Computed values

NbRuIrCo [Pmmm] | r²SCAN | volume 13.8 Å³ per atom
ZnTe [F-43m], -0.5% biaxial strain in the (001) plane | r²SCAN | mean lattice thermal conductivity at 300 K 20.55 W/(m K) | lattice thermal conductivity across the c axis at 300 K 20.50 W/(m K) | lattice thermal conductivity along the c axis at 300 K 20.64 W/(m K) | mean lattice thermal conductivity at 300 K with a single isotope of each element 21.49 W/(m K) [experiment: unstrained ZnTe (F-43m): thermal conductivity = 0.18 W/(cm K) (300 K, lattice part)]
Ga5Sb3Se3 [Pmm2] | r2SCAN-L (remark: doubtful) | mean electron mass 0.09 electron masses
NbRu2 [P6_3/mmc] | PBEsol (remark: without LO-TO splitting) | top optical phonon 233 cm⁻¹
Ca4Po3Te [Pm-3m], +3.6% equibiaxial strain in (001) | r²SCAN | volume 36.4 Å³ per atom
WAlSeS3 [Amm2] | PBEsol | energy of formation -0.53 eV per atom
GaVO4 [I-4] | PBEsol | lowest optical phonon at the zone centre (negative if imaginary) 65.35 cm⁻¹ | mean electronic relative permittivity 2.869 | long-wavelength refractive index (mean over directions) 1.694 | birefringence (extraordinary less ordinary index) 0.009
TiAgCu4 [F-43m] | EAM (force field) (remark: without LO-TO splitting) | top optical phonon 357 cm⁻¹
ZrGeO4 [I4_1md], using the ZrPbO4 cell parameters | MACE-MPA-0 (machine-learned potential) (remark: without LO-TO splitting) | top optical phonon 593 cm⁻¹ [experiment: unstrained ZrGeO4 (I41/a): highest zone-centre phonon = 802 cm⁻¹ (powder, Raman spectroscopy)]
Cu2GeTe3 [Imm2], -2% equibiaxial strain in (010) | HSE06 | density of states within about 0.2 eV of the Fermi level 0.053 states/eV per atom | energy relative to the unstrained cell 7.091 meV/atom | mean in-plane stress, positive in tension -2.148 GPa
CoPt2NiSi2 [R3m] | HSE06 | volume 13.4 Å³ per atom
GeSiCSn [Cc] | SG4 | volume 17.5 Å³ per atom
KAl2NbO6 [C2/m] | r2SCAN+D3(BJ) | mean electron mass 1.90 electron masses
Ti2Si [P-62m] | PBEsol | resistivity from phonons at 300 K (in the basal plane) 66.03 μΩ cm | resistivity from phonons at 300 K (along c) 12.85 μΩ cm | electron-phonon coupling constant λ 0.170 | electrons' mean free path at 300 K 8.355 nm
Rb2ZrI6 [Fm-3m] | PET-MAD-S 1.6 (machine-learned potential) | bulk modulus 11 GPa
PtAg3 [Pm-3m], +3% uniaxial strain parallel to [111] | r²SCAN | calculated band gap 0.00 eV
CdSn2Se2Te [P3m1], +3% biaxial strain in the (0001) plane | r²SCAN | strain normal to the (0001) plane -3.621 %
Y2SSe2 [Immm], +3% biaxial (100) strain at constant perpendicular cell length | MVS | calculated band gap 1.85 eV
AuInTe4 [C2/m], -1.5% biaxial strain in the (001) plane | r²SCAN (remark: without LO-TO splitting) | top optical phonon 174 cm⁻¹
Ag8CuNi [Cmmm], +3% equibiaxial strain in (001) | HSE06 | calculated band gap 0.00 eV
Mo3AlNi2 [P3m1] | HSE06 (remark: without LO-TO splitting) | top optical phonon 376 cm⁻¹
Ca2CdO3 [P-3m1] | optB88-vdW | volume 13.8 Å³ per atom
Li2GaBS4 [I-4] | PBEsol | energy of formation -0.94 eV per atom
KAg2SbSe4 [I-42m], +0.5% equibiaxial strain in (100) | HISS | calculated band gap 1.55 eV